Calculated properties

According to SevenNet-l3i5 (machine-learned potential), Cs2TeO2F4 (C2/m) has a V/N of 21 A^3/atom.

According to r²SCANh, AgCdHgBSe4 (I-4) has a V/N of 24 A^3/atom.

At the r2SCAN level, Au4GeO4 (P4_2/n) shows a V/N of 16 A^3/atom.

At the MS2 level, BaSrPo2 (P4/mmm) shows a V/N of 43 A^3/atom.

At the rVV10 level, gray arsenic shows a V/N of 24 A^3/atom. Experimentally, it has a volume of 21.52 Å³/atom (299 K, diffraction).

At the PBEsol level, Zr5NbBC4 (C2/m) shows a V/N of 14 A^3/atom.

According to r²SCAN+SOC, Ru6Pt (R-3m) has a V/N of 14 A^3/atom.

At the EAM (force field) level, ZrPt8 (I4/mmm) shows a V/N of 16 A^3/atom.